layered perovskite La2Na2O10Ti3
functional: hybrid DFT (HSE06)
calculated band gap: 3.66 eV
measured: band gap 3.5 eV (powder)

orthorhombic Au2GaLa (Cmcm, no. 63)
functional: DFT-PBE
density: 11.46 g/cm³
cohesive energy: 3.95 eV/atom
states at Fermi level: 0.54 per eV per atom

orthorhombic BaFeO4 (Pnma, no. 62)
functional: DFT (r2SCAN)
largest atomic moment: 1.27 μB
magnetisation: 0.00 T
lead of parallel spins over the best other order: -7 meV per magnetic atom

orthorhombic K2Pd2Sn (Immm, no. 71)
functional: DFT (r2SCAN)
magnetic moment: 0.00 μB/atom

double perovskite La2NiO6Ti
functional: r2SCAN+U
largest atomic moment: 1.69 μB
magnetisation: 0.00 T
lead of parallel spins over the best other order: -6 meV per magnetic atom
measured: ordered moment 2.05 μB (for Ni, 1.5 K, neutron powder diffraction)

K3As (Fm-3m)
functional: hybrid DFT (HSE06)
calculated band gap: 1.40 eV

SiH2F2 (Amm2)
functional: optB86b-vdW
magnetic moment: 0.00 μB/atom

monoclinic Cr2HfMgN4 (P2/m, no. 10)
functional: DFT (r2SCAN)
formation energy: -1.26 eV/atom

orthorhombic HfN4W2 (Pnnm, no. 58)
functional: DFT (r2SCAN)
volume: 11.3 Å³/atom

monoclinic BaLi3Mg (C2, no. 5)
functional: DFT (r2SCAN)
density: 2.01 g/cm³
cohesive energy: 1.70 eV/atom

triclinic Br6Hg3Te (P1, no. 1)
functional: r2SCAN+rVV10
energy above competing phases: 36 meV/atom

tetragonal BaO7Os2Rb2 (I4/mmm, no. 139)
functional: DFT (r2SCAN)
density: 7.60 g/cm³
cohesive energy: 5.02 eV/atom